| Formula | Symmetry | Case | Functional | Remark | Result | measured |
|---|---|---|---|---|---|---|
| SnSi5GeC5 | Pm | - | PET-MAD-S 1.6 (machine-learned potential) | - | average volume per atom 12.7 Å3/atom | - |
| LiAg2Cd | Fm-3m | (110) surface, 4.7 Å film | GGA-PBE | - | mean nearest-neighbour distance 2.863 angstrom; film thickness measured between the outermost atomic centers 2.944 angstrom; shortest interatomic distance d_min 2.860 angstrom | - |
| zirconium titanate | Pmc2_1, no. 26 | - | r²SCANh | - | computed largest spacing between adjacent energy levels near the Fermi level 4.098 eV; computed energy gap between occupied and unoccupied states 4.098 eV | ZrTiO4 (alloy, Pbcn): band gap = 3.65 eV (diffuse reflectance at room temperature) |
| chalcostibite CuSbS2 | Pnma | (100) surface, 9.2 Å film | GGA-PBE | - | surface energy per unit area 0.32 J/m^2 | - |
| antimony trisulfide | R-3m, no. 166 | 2D sheet, 2 layers | PBE+D3(BJ) | - | energy of cleavage 0.35 J/m^2 | - |
| C | - | O substituting for C in a sheet, 1 in 32 | GGA-PBE | - | EA 3.50 eV | - |
| niobium diarsenide (100) | C2/m, no. 12 | 16.4 Å film | LDA | doubtful: it includes the strain energy of another functional's geometry | surface energy per unit area 1.74 J/m^2 | - |
| B1 aluminum nitride (110) | - | 10.0 Å film | HSE06 | - | computed smallest direct gap 2.333 eV | AlN (F-43m): smallest direct gap = 5.93 eV (film, spectroscopic ellipsometry) |
| diindium pentatelluride | I4/m, no. 87 | - | PBE+D3(BJ) | - | formation enthalpy -0.29 eV/atom | In2Te5 (phase not stated): formation enthalpy = -175.3 kJ/mol (298.15 K) |
| cobalt(II) iodide | P-3m1, no. 164 | 2D sheet, 1 layer | rev-vdW-DF2 | - | mean nearest-neighbour distance 2.648 angstrom; distance between the outermost atomic planes 2.917 angstrom; lattice parameter along the a axis 3.828 angstrom | - |
| ferrite (iron) | - | - | GGA-PBE | - | net spin moment 2.19 μB/atom | saturation moment per atom = 2.221 μB (extrapolated to 0 K) |
| Al3In2GaN6 | P1, no. 1 | - | PW91 | doubtful: it includes the strain energy of another functional's geometry | E_mix (ref. AlGaN2 and AlInN2, both Cm) -6.107 meV per atom | - |
| MgHg2Zn3O6 | C2, no. 5 | - | PET-MAD-S 1.6+D3(BJ) (machine-learned potential) | - | average volume per atom 13.4 Å3/atom | - |
| Pt2SSe2Te | Pm, no. 6 | neutral V_Pt center (next to 2 S, 3 Se and 1 Te), 24-atom cell | PBE+D3(BJ) | - | electronic density of states near the Fermi level (within about 0.4 eV) 0.346 states/eV per atom | - |
| Ti2CN | P4/mmm, no. 123 | - | GGA-PBEsol | - | electronic density of states near the Fermi level (within about 0.2 eV) 0.306 states/eV per atom; Fermi velocity averaged over the Fermi surface 6.123 10⁵ m/s | - |
| Lu2NbVO8 | I-4, no. 82 | neutral Li_i center, 24-atom cell, from the pure elements | RPBE | doubtful: it includes the strain energy of another functional's geometry | E_form 0.11 eV | - |